GW (G₀W₀@PBE) predicts that AlIn2Sb3 in P3m1 has a computed E_gap of 0.69 eV.
LDA predicts that T2-Al2C2Mg in P-3m1 has a volume of 11.1 A^3/atom. Measurements on it find a volume of 11.49 Å³/atom (298 K, diffraction).
PBEsol on HSE06 bands with spin–orbit coupling predicts that α-aluminum trihydride (at 15 GPa) has a 300 K electron mobility averaged over x, y and z of 399.1 cm²/Vs, a μe in the basal plane at 300 K of 196.1 cm²/Vs, a c-axis electron mobility μn (300 K) of 805.1 cm²/Vs, a directionally averaged hole mobility at 300 K of 192.5 cm²/Vs, a hole mobility within the (001) plane at 300 K of 197.4 cm²/Vs and a hole mobility along the c axis at 300 K of 182.7 cm²/Vs.
PBE+SOC predicts that NbC (columbium carbide) in P-6m2 has a volume of 11.8 A^3/atom. Experimentally, NbC (Fm-3m) has a volume of 11.16 Å³/atom (diffraction).
WC predicts that body-centered cubic vanadium metal has a N(E) within ~0.4 eV of EF of 1.575 states/eV per atom.
PET-OMAD-S (machine-learned potential) gives HfCo2Si2 in I4/mmm an incompressibility of 189 GPa.
PBEsol gives AlB2-type titanium diboride (at 7.5 GPa) a N(E) within ~0.2 eV of EF of 0.122 states/eV per atom, a Voigt–Reuss–Hill shear modulus of 289.0 GPa, a Young's modulus (Voigt–Reuss–Hill average) of 653.1 GPa, a stiffness matrix element C11 of 727.9 GPa, a stiffness matrix element C12 of 85.28 GPa and a stiffness matrix element C13 of 131.0 GPa. In the lab, TiB2 (P6/mmm) at ambient pressure shows a shear modulus of 237 GPa (ceramic), a Young's modulus of 570 GPa (ceramic, commercial tile, manufacturer's static value) and a C12 of 48.98 GPa (single crystal, 300 K). In the lab, TiB2 (hexagonal, P6/mmm) at ambient pressure shows a C11 of 690 GPa (single crystal, 298 K) and a C13 of 99 GPa.
PET-OMAD-S (machine-learned potential) predicts that ordered Mg0.5Zn0.5Te in R3m has a Voigt–Reuss–Hill shear modulus of 15.53 GPa, a Young's modulus (Voigt–Reuss–Hill average) of 41.31 GPa, a stiffness matrix element C11 of 64.34 GPa, a stiffness matrix element C12 of 29.09 GPa, a stiffness matrix element C13 of 26.39 GPa and a stiffness matrix element C33 of 72.18 GPa.
PBEsol gives Al2BInN4 in P-42m (-1% uniaxial strain along [001]) a volume of 10.2 A^3/atom.
PBE gives Zn2TeS in P-4m2 a volume of 24.7 A^3/atom.
PET-OMAD-S (machine-learned potential) gives SrAs2O6 in P-31m a stiffness matrix element C44 of 43.81 GPa, a Poisson's ratio νH in the Hill approximation of 0.283, a speed of sound (longitudinal, polycrystalline) of 6.272 km s⁻¹, an aggregate shear-wave velocity VS of 3.449 km s⁻¹ and a θD from elastic constants of 490.3 K.
PBEsol predicts that cubic boron monoarsenide (+1.2% biaxial strain in the (110) plane) has a Voigt–Reuss–Hill shear modulus of 124.0 GPa, a Young's modulus (Voigt–Reuss–Hill average) of 281.9 GPa, an energy difference ΔE with respect to the unstrained lattice of 4.208 meV atom⁻¹, an average in-plane stress (σxx + σyy)/2 (tensile > 0) of 4.123 GPa and a Poisson's ratio νH in the Hill approximation of 0.137. Experiment gives unstrained BAs (cubic, F-43m) a shear modulus of 128 GPa, a Young's modulus of 388 GPa (single crystal) and a Poisson's ratio of 0.22.
GW (G₀W₀@LDA) gives rock-salt rubidium chloride in Fm-3m a computed lowest direct bandgap of 7.829 eV. In experiments on RbCl (Fm-3m), the band gap is 8.2 eV (NaCl type).
PET-MAD-S 1.6 (machine-learned potential) gives Ti2CGe MAX phase in P63/mmc a volume of 13.3 A^3/atom.
BLYP predicts that BaLi in Pm-3m has a N(E) within ~0.2 eV of EF of 1.180 states/eV per atom, an average Fermi velocity of 4.503 10⁵ m/s, a direction-averaged ωp of 4.158 eV and a direction-averaged ρλ of 13.43 10⁻¹⁶ Ω m².
r2SCAN predicts that tetragonal titanium(II) hydride (+3.38% shear strain between [001] and [110]) has a lowest zone-centre optic mode frequency (negative when imaginary) of 1065 cm-1, a dimensionless electron–phonon coupling λel-ph of 0.228 and a mean free path le of conduction electrons at 300 K of 8.732 nm.